DFT results

## W2Mo2S3Se5 in P3m1, +1.5% biaxial strain in the (0001) plane
HSE06@PBE results
calculated smallest direct gap: 1.443 eV

## aluminium orthophosphate in I$\bar{4}$, -2% isotropic strain within the (001) plane
HSE06@PBE results
calculated smallest direct gap: 7.767 eV

## AgLiCl$_2$ in R$\bar{3}$m, uniaxially strained by -1.6% along [1$\bar{1}$00]
GGA-PBE results
calculated smallest direct gap: 3.035 eV

## AlGa$_3$N$_4$ in Pm, uniaxially strained by +1.2% along [010]
HSE06@PBE results
calculated smallest direct gap: 3.678 eV
experiment: AlGa3N4 (alloy, P63mc): band gap 3.95 eV (film, 106 nm, 300 K, spectroscopic ellipsometry)

## cubic cadmium monosulfide in F$\bar{4}$3m
HSE results
calculated smallest direct gap: 2.191 eV
experiment: band gap 2.42 eV (sphalerite, 298 K)

## K2ZnO2 in Immm, orthorhombic
r²SCAN results
calculated smallest direct gap: 0.856 eV

## Ga$_5$InP$_5$As in P3m1, +2% axial strain along [0001] at fixed cross-section
HSE06@PBE results
calculated smallest direct gap: 1.270 eV

## Rb2SnBrClI4 in I4mm, on the lattice of Cs2SnBrClI4
r²SCAN+D3(BJ) results
calculated smallest direct gap: 0.650 eV

## SnGeO$_4$ in C2/m, cell parameters taken from SnSiO$_4$
r²SCAN results
calculated smallest direct gap: 3.011 eV

## scandium orthoniobate in P$\bar{4}$m2, under an applied pressure of 3 GPa
PBE0 results
calculated smallest direct gap: 4.275 eV
experiment: ScNbO4 (monoclinic wolframite-type, P2/c) at ambient pressure: band gap 4.8 eV (powder, UV-vis diffuse reflectance)

## GeSi$_4$C$_5$ in P3m1, cell parameters taken from SnSi$_4$C$_5$
GGA-PBEsol results
calculated smallest direct gap: 2.768 eV

## Sn2SbTaO6 in I4/m
HSE06@PBE results
calculated smallest direct gap: 2.128 eV